Computed values

Q: What does hybrid DFT (HSE06) give for trigonal Sr₂Zn₂O₂TeSe in P3m1, #156?
A: The electronic permittivity is 4.92, the refractive index is 2.22, the birefringence is 0.254, the reflectance below the gap is 0.143 and the electronic polarisability is 23.9 Å³ per formula unit.

Q: What does hybrid DFT (HSE06) give for β-TiBr₃?
A: The electronic permittivity is 4.05, the refractive index is 2.01, the birefringence is 0.354, the reflectance below the gap is 0.113 and the electronic polarisability is 14.0 Å³ per formula unit.

Q: What does DFT (r2SCAN) give for monoclinic Sr₂Sb₂O₂S₃ in C2/m, #12 (remark: has imaginary modes)?
A: The electronic permittivity is 7.85, the refractive index is 2.80, the birefringence is 1.193, the reflectance below the gap is 0.225, the electronic polarisability is 32.9 Å³ per formula unit and the highest polar longitudinal frequency is 661 cm-1.

Q: What does hybrid DFT (HSE06) give for monoclinic La₂Zr₂O₇ in C2/m, #12?
A: The electronic permittivity is 3.37, the refractive index is 1.84, the birefringence is 0.057, the reflectance below the gap is 0.087 and the electronic polarisability is 21.1 Å³ per formula unit.

Q: What does DFT (r2SCAN) give for alpha-PbO2-type GeO2 in Pbcn?
A: The electronic permittivity is 4.11, the ionic permittivity is 8.90, the refractive index is 2.03, the birefringence is 0.045, the reflectance below the gap is 0.115 and the electronic polarisability is 3.32 Å³ per formula unit.
Experiment gives GeO2 (P42/mnm) an electronic permittivity of 4.1 (in the basal plane). Experiment gives GeO2 (amorphous) a refractive index of 1.607 (at 589 nm). Experiment gives GeO2 (hexagonal, P3121) a size of the birefringence of 0.04.

Task: estimate the hybrid DFT (HSE06) result for layered LiRhO₂.
Answer: electronic permittivity 5.41, refractive index 2.33, birefringence 0.603, reflectance below the gap 0.159 and electronic polarisability 5.34 Å³ per formula unit

Q: What does hybrid DFT (HSE06) give for Ruddlesden-Popper Sr₂ZrO₄?
A: The electronic permittivity is 3.69, the refractive index is 1.92, the birefringence is 0.023, the reflectance below the gap is 0.099 and the electronic polarisability is 12.2 Å³ per formula unit.

Q: What does DFT (r2SCAN) give for monoclinic LaMoO₅ in P2₁/c, #14 (remark: has imaginary modes)?
A: The electronic permittivity is 3.54, the refractive index is 1.88, the birefringence is 0.057, the reflectance below the gap is 0.094, the electronic polarisability is 12.6 Å³ per formula unit and the highest polar longitudinal frequency is 967 cm-1.

Task: estimate the hybrid DFT (HSE06) result for tetragonal Pr₂Ti₂O₅S₂ in I4/mmm, #139.
Answer: electronic permittivity 5.65, refractive index 2.38, birefringence 0.008, reflectance below the gap 0.166 and electronic polarisability 25.4 Å³ per formula unit

Q: What does hybrid DFT (HSE06) give for Ag6NiF8 in R-3?
A: The electronic permittivity is 3.28, the refractive index is 1.81, the birefringence is 0.046, the reflectance below the gap is 0.083 and the electronic polarisability is 21.0 Å³ per formula unit.

Q: What does hybrid DFT (HSE06) give for monoclinic K₂Hg₂(SO₃)Cl₄ in P2₁/m, #11?
A: The electronic permittivity is 3.06, the refractive index is 1.75, the birefringence is 0.131, the reflectance below the gap is 0.074 and the electronic polarisability is 26.9 Å³ per formula unit.

Task: estimate the hybrid DFT (HSE06) result for cubic Sr₂ZrGeO₆ in Fm3̄m, #225.
Answer: electronic permittivity 3.91, refractive index 1.98, birefringence 0.000, reflectance below the gap 0.108 and electronic polarisability 14.6 Å³ per formula unit

Q: What does hybrid DFT (HSE06) give for 2H-CuAlO₂?
A: The electronic permittivity is 4.58, the refractive index is 2.14, the birefringence is 0.263, the reflectance below the gap is 0.132 and the electronic polarisability is 5.14 Å³ per formula unit.
When CuAlO2 (R-3m) is measured, the electronic permittivity is 5.1 (single crystal, in the basal plane, fit to refractive-index dispersion from interference fringes).

Task: estimate the hybrid DFT (HSE06) result for triclinic PdSb₂F₁₂ in P1̄, #2.
Answer: electronic permittivity 2.28, refractive index 1.51, birefringence 0.072, reflectance below the gap 0.041 and electronic polarisability 14.6 Å³ per formula unit

Task: estimate the r²SCAN and r²SCAN+rVV10 result for monoclinic Ga₂Te₃ in Cc, #9.
Answer: electronic permittivity 9.94, ionic permittivity 3.28, refractive index 3.15, birefringence 0.146, reflectance below the gap 0.269 and electronic polarisability 27.9 Å³ per formula unit

Task: estimate the hybrid DFT (HSE06) result for α-NdB₃O₆.
Answer: electronic permittivity 3.04, refractive index 1.74, birefringence 0.094, reflectance below the gap 0.074 and electronic polarisability 9.82 Å³ per formula unit
As measured, NdB3O6 (C2/c) has a refractive index of 1.725 (at 589 nm, least principal value).

Q: What does hybrid DFT (HSE06) give for antifluorite Na₂S in Fm3̄m, #225?
A: The electronic permittivity is 3.17, the refractive index is 1.78, the birefringence is 0.000, the reflectance below the gap is 0.079 and the electronic polarisability is 6.91 Å³ per formula unit.

Task: estimate the DFT (r2SCAN) result for tetragonal Ag₅AuF₈ in I4̄, #82.
Answer: electronic permittivity 5.00, ionic permittivity 5.04, refractive index 2.24, birefringence 0.348, reflectance below the gap 0.146 and electronic polarisability 26.8 Å³ per formula unit

Task: estimate the r²SCAN and r²SCAN+rVV10 result for rhombohedral MoTeS in R3m, #160.
Answer: electronic permittivity 14.7, ionic permittivity 0.97, refractive index 3.84, birefringence 1.492, reflectance below the gap 0.344 and electronic polarisability 12.5 Å³ per formula unit

Q: What does hybrid DFT (HSE06) give for rhombohedral CdAlSbS in R3m, #160?
A: The electronic permittivity is 7.30, the refractive index is 2.70, the birefringence is 0.058, the reflectance below the gap is 0.211 and the electronic polarisability is 17.5 Å³ per formula unit.

Q: What does hybrid DFT (HSE06) give for monoclinic Sr₇W₄O₁₉ in C2/m, #12?
A: The electronic permittivity is 4.03, the refractive index is 2.01, the birefringence is 0.073, the reflectance below the gap is 0.112 and the electronic polarisability is 47.6 Å³ per formula unit.

Task: estimate the hybrid DFT (HSE06) result for monoclinic PdS₂O₇ in P2₁/c, #14.
Answer: electronic permittivity 2.91, refractive index 1.71, birefringence 0.018, reflectance below the gap 0.068 and electronic polarisability 12.3 Å³ per formula unit

Q: What does r²SCAN and r²SCAN+rVV10 give for hexagonal BaCuAs in P6̄m2, #187?
A: The electronic permittivity is 12.0, the ionic permittivity is 6.62, the refractive index is 3.47, the birefringence is 0.684, the reflectance below the gap is 0.305 and the electronic polarisability is 13.9 Å³ per formula unit.

Q: What does r²SCAN+U and HSE06 give for CoFeO(BO3) warwickite in Pnma?
A: The electronic permittivity is 4.20, the ionic permittivity is 8.28, the refractive index is 2.05, the birefringence is 0.041, the reflectance below the gap is 0.118 and the electronic polarisability is 8.41 Å³ per formula unit.

Q: What does hybrid DFT (HSE06) give for rhombohedral Mg₂Cr₃TiS₈ in R3̄m, #166?
A: The electronic permittivity is 6.63, the refractive index is 2.57, the birefringence is 0.009, the reflectance below the gap is 0.194 and the electronic polarisability is 41.8 Å³ per formula unit.

Task: estimate the r²SCAN+U and HSE06 result for monoclinic Mn₃Ga₂O₈ in C2/m, #12.
Answer: electronic permittivity 4.64, ionic permittivity 6.66, refractive index 2.15, birefringence 0.215, reflectance below the gap 0.134 and electronic polarisability 18.5 Å³ per formula unit

Q: What does r²SCAN and HSE06 give for rhombohedral CaIrF₆ in R3̄, #148?
A: The electronic permittivity is 2.28, the ionic permittivity is 2.52, the refractive index is 1.51, the birefringence is 0.018, the reflectance below the gap is 0.041 and the electronic polarisability is 8.54 Å³ per formula unit.

Task: estimate the hybrid DFT (HSE06) result for tetragonal WOCl₄ in I4, #79.
Answer: electronic permittivity 3.87, refractive index 1.97, birefringence 0.104, reflectance below the gap 0.106 and electronic polarisability 16.2 Å³ per formula unit

Task: estimate the DFT (r2SCAN) result for aragonite-type SrCO₃.
Answer: electronic permittivity 2.64, ionic permittivity 4.47, refractive index 1.63, birefringence 0.148, reflectance below the gap 0.057 and electronic polarisability 5.46 Å³ per formula unit
Experimentally, it has a refractive index of 1.61 (at 589 nm) and a size of the birefringence of 0.148 (strontianite, at 589 nm).

Q: What does DFT (r2SCAN) give for monoclinic AuSb(PO₄)₂ in C2/m, #12 (remark: has imaginary modes)?
A: The electronic permittivity is 2.90, the refractive index is 1.70, the birefringence is 0.139, the reflectance below the gap is 0.068, the electronic polarisability is 16.6 Å³ per formula unit and the highest polar longitudinal frequency is 1289 cm-1.

Task: estimate the r²SCAN and r²SCAN+rVV10 result for rhombohedral Ba₂AuN in R3̄m, #166.
Answer: electronic permittivity 11.2, ionic permittivity 19.2, refractive index 3.35, birefringence 0.012, reflectance below the gap 0.292 and electronic polarisability 20.3 Å³ per formula unit

Q: What does hybrid DFT (HSE06) give for monoclinic Sr₂YbMoO₆ in P2₁/c, #14?
A: The electronic permittivity is 4.56, the refractive index is 2.14, the birefringence is 0.036, the reflectance below the gap is 0.131 and the electronic polarisability is 17.7 Å³ per formula unit.